half-Heusler NbRuSb in F-43m was studied in PBE, where its lattice parameter a equals 6.179 Å, its density ρ equals 8.891 g cm⁻³ and its average nearest-neighbor distance equals 2.675 Å. In experiments on it, a = 6.137 Å (experimental value quoted from Evers et al.). ordered Na0.5Li0.5NbO3 in R3 (uniaxial [0001] strain of +1.5%) was studied in PBE, where its lattice parameter a equals 5.376 Å, its c-axis lattice parameter equals 14.21 Å, its density ρ equals 4.366 g cm⁻³, its average nearest-neighbor distance equals 1.957 Å, its shortest O–neighbor distance in the first coordination shell equals 1.882 Å and its maximum distance from O to its first-shell neighbors equals 1.883 Å. the tungsten molybdenum nitride W5MoN6 in P-6m2 ((0001) in-plane biaxial strain of +1%) was studied in PBE, where its lattice parameter a equals 2.899 Å, its c-axis lattice parameter equals 17.30 Å, its density ρ equals 14.49 g cm⁻³, its average nearest-neighbor distance equals 2.196 Å, its shortest Mo–neighbor distance in the first coordination shell equals 2.247 Å and its maximum distance from Mo to its first-shell neighbors equals 2.247 Å. Within rev-vdW-DF2, Si2SeCTe5 in P3m1 (pressurized to 2 GPa) is found to have a lattice parameter a of 3.907 Å, a c-axis lattice parameter of 16.02 Å, a density ρ of 6.159 g cm⁻³, an average nearest-neighbor distance of 2.707 Å, a shortest Te–neighbor distance in the first coordination shell of 2.469 Å and a maximum distance from Te to its first-shell neighbors of 2.996 Å. hexagonal LaCl3 in P63/m was studied in r2SCAN, where its lattice parameter a equals 7.524 Å, its c-axis lattice parameter equals 4.373 Å, its density ρ equals 3.799 g cm⁻³, its average nearest-neighbor distance equals 2.953 Å, its shortest Cl–neighbor distance in the first coordination shell equals 2.953 Å and its maximum distance from Cl to its first-shell neighbors equals 2.968 Å. Measurements on LaCl3 (P63/m) find a = 7.483, c = 4.375 Å and a density of 3.84 g/cm³ (given as specific gravity). the iridium platinum nickel silicide IrPt2Ni5Si8 in Pm ((001) in-plane biaxial strain of -2.4%) was studied in PBEsol, where its lattice parameter a equals 7.606 Å, its unit cell dimension b equals 3.329 Å, its c-axis lattice parameter equals 7.932 Å, its density ρ equals 9.131 g cm⁻³, its average nearest-neighbor distance equals 2.282 Å and its shortest Ni–neighbor distance in the first coordination shell equals 2.227 Å. Within PBE, NiSr2TeO6 in I4/m (remark: not the ground state) is found to have a lattice parameter a of 5.590 Å, a c-axis lattice parameter of 8.188 Å, a density ρ of 5.938 g cm⁻³ and an average nearest-neighbor distance of 2.097 Å. Experimentally, NiSr2TeO6 (monoclinic distorted perovskite, C2/m) has a density of 6.15 g/cm³ (X-ray density, X-ray diffraction). the hafnium titanium tin sulfide Hf2TiSnS8 in Cm ((100) in-plane biaxial strain of -3%) was studied in PBE+D3(BJ), where its lattice parameter a equals 13.14 Å, its unit cell dimension b equals 3.455 Å, its c-axis lattice parameter equals 12.05 Å, its density ρ equals 5.354 g cm⁻³, its average nearest-neighbor distance equals 2.469 Å and its shortest Ti–neighbor distance in the first coordination shell equals 2.374 Å. the Fe-Pt-Ni compound FePtNi4 in P3m1 ((0001) in-plane biaxial strain of -1%) was studied in PBEsol, where its lattice parameter a equals 2.535 Å, its c-axis lattice parameter equals 12.33 Å, its density ρ equals 11.76 g cm⁻³, its average nearest-neighbor distance equals 2.459 Å, its shortest Ni–neighbor distance in the first coordination shell equals 2.436 Å and its maximum distance from Ni to its first-shell neighbors equals 2.675 Å. the lutetium manganese silicide LuMnSi in Pnma was studied in PBE, where its lattice parameter a equals 6.792 Å, its unit cell dimension b equals 4.027 Å and its c-axis lattice parameter equals 7.622 Å. As measured, it has a = 6.82, b = 3.962, c = 7.839 Å (diffraction, on the paper's own axes). Within PBEsol, the iron silicide Fe3Si in Fm-3m is found to have a lattice parameter a of 5.531 Å, a density ρ of 7.679 g cm⁻³ and an average nearest-neighbor distance of 2.395 Å. Measurements on Fe3Si (Fm-3m) find a = 5.608 Å (α1, DO3 type) and a density of 7.25 g/cm³ (D0_3, from lattice parameters). Within PBE, ordered Ni3Ge0.5Si0.5 in P4/mmm (uniaxial [001] strain of +1%) is found to have a lattice parameter a of 3.531 Å, a c-axis lattice parameter of 7.157 Å, a density ρ of 8.427 g cm⁻³, an average nearest-neighbor distance of 2.482 Å, a shortest Si–neighbor distance in the first coordination shell of 2.477 Å and a maximum distance from Si to its first-shell neighbors of 2.497 Å.